Computed values

## Hf2ZrSe6 (#162), ultrathin sheet, 1-layer-thick film
MACE-MPA-0+D3(BJ) (machine-learned potential) results
cleavage energy: 0.43 J m⁻²

## Al3In3Ga2P2As6 (#6)
PBE results
hole eff. mass (directional harmonic avg.): 0.127 m_0
formation energy referenced to the Pm phases of In3GaPAs3 and Al3GaPAs3: 9.544 meV/atom

## WMoS2Se2 (#6)
PBE+D3(BJ) results
ΔEf: -0.80 eV per atom

## rhombohedral indium monoselenide, ultrathin sheet, number of layers: 3
HSE06 results
VBM depth below vacuum: 5.87 eV

## HfZrTi2O8 (#3), neutral Hf-on-Ti antisite (HfTi) (site 2 of 2), supercell of 24 atoms
HSE03 results
calculated maximum gap around the Fermi energy: 4.697 eV
calculated HOMO-LUMO energy gap ΔEHL: 4.697 eV

## LiMnAs (#129), neutral missing As atom (VAs), pure-element reservoirs, 24-atom supercell
r²SCAN results
remark: not the ground state; doubtful: it includes the strain energy of another functional's geometry
defect formation enthalpy ΔHf: 2.59 eV

## rock-salt BaS (Fm-3m), N substituting for S, 12.5% N
r²SCAN results
calculated maximum gap around the Fermi energy: 1.311 eV
calculated HOMO-LUMO energy gap ΔEHL: 0.000 eV
measured: undoped BaS (NaCl type, Fm-3m): band gap 3.81 eV (single crystal, 2 K, indirect, X conduction band to Γ valence band)

## In2AlSb2As(11-20) surface (#156), 8.9 Å slab
PBE results
VBM depth below vacuum: 4.62 eV

## gamma-copper iodide, neutral Cu-on-I antisite (CuI), in the copper-rich limit, using a cell of 32 atoms
AM05 results
remark: doubtful: it includes the strain energy of another functional's geometry
defect formation enthalpy ΔHf: 3.46 eV

## NaMnP (#129)
LDA results
near-Fermi-level density of states (DOS, window half-width ≈ 0.2 eV): 0.614 states/eV per atom
spin polarization P close to the Fermi level: -24.94 %
maximum site-projected spin moment: 1.752 Bohr magnetons
measured: ordered moment 3.63 μB (powder, for Mn, 15 K, neutron diffraction)

## TaNbC(11-20) surface (#156), 9.3 Å slab
PBE results
calculated Eg: 0.00 eV

## Hf4NbC5 (I4/mmm)
PBEsol results
near-Fermi-level density of states (DOS, window half-width ≈ 0.2 eV): 0.210 states/eV per atom

## Sc2In3AlN6 (#10)
LDA results
remark: doubtful: it includes the strain energy of another functional's geometry
ΔEf: -0.95 eV per atom

## hafnium titanate (HfTiO4) (#119), (100) surface, 7.8 Å slab
PBEsol results
VBM depth below vacuum: 6.86 eV

## In2CO(11-20) surface (#156), 3.7 Å slab
MACE-MPA-0 (machine-learned potential) results
surface formation energy: 0.78 J m⁻²

## PdNiSi2 (Pmn21), (100) surface, 5.1 Å film
PBEsol results
surface formation energy: 1.72 J m⁻²

## PtSSe (#11), ultrathin sheet, number of layers: 2
r2SCAN+D3(BJ) results
VBM depth below vacuum: 5.61 eV

## gold (Au), neutral H at an interstitial site (H_{i}), supercell of 27 atoms
PBEsol results
maximum displacement of a host atom from its unrelaxed position: 0.094 Å

## rock-salt NbC (Fm-3m), (110) surface, 9.4 Å film
PBEsol results
E_vac − EF: 3.90 eV
measured: NbC (Fm-3m): work function 4.1 eV

## Bi2GaAlSb4 (#121)
r²SCAN results
ΔEf: 0.10 eV per atom

## LiC (#71), B at the C position (BC), -1.5% biaxial strain in the (100) plane, 1/16 doping
revTPSS results
remark: doubtful: it includes the strain energy of another functional's geometry
energy of substitution: 2.75 eV

## lead(II) selenide (PbSe), (110)-cut slab, about 15 Å thick, with germanium in place of the outermost lead
LAK results
VBM depth below vacuum: 5.12 eV

## B33 ZrNi(001) surface (#63), 8.0 Å slab
PBE results
near-Fermi-level density of states (DOS, window half-width ≈ 0.2 eV): 0.965 states/eV per atom

## SiGe3 (#156)
AM05 results
calculated Eg: 0.00 eV

## NbWTe4 (#8), ultrathin sheet, 1-layer-thick film
PET-OMAD-S (machine-learned potential) results
remark: doubtful: it includes the strain energy of another functional's geometry
ΔEf: -0.25 eV per atom

## LiAlPI (#160)
LDA results
ΔEf: -0.25 eV per atom

## yttrium niobate (YNbO4) (#13), (001) surface, 7.9 Å slab
PBE0@PBE results
calculated Eg: 6.35 eV
measured: bulk YNbO4 (C2/c): optical gap 4.1 eV (absorbance spectrum)

## YAlGe(100) surface (#63), 8.1 Å slab
r²SCAN results
remark: doubtful: it includes the strain energy of another functional's geometry
surface formation energy: 1.23 J m⁻²

## Al3GaP3As (P1)
r²SCAN results
volume per atom: 21.1 Å3/atom

## Si5Ge3Sn2 (#160)
PET-OMAD-S (machine-learned potential) results
arithmetic mean of the Voigt and Reuss shear moduli: 35.10 GPa
isotropic Young's modulus in the Voigt–Reuss–Hill (VRH) scheme: 89.58 GPa
elastic modulus C11: 118.4 GPa
elastic modulus C12: 42.60 GPa
elastic modulus C13: 36.65 GPa
elastic modulus C33: 131.6 GPa

## TlGaSe2 (I4/mcm), (100) surface, 3.9 Å film
LDA results
VBM depth below vacuum: 5.69 eV

## SiGe (#166)
HSE06@PBE results
calculated direct gap Eg,dir: 1.127 eV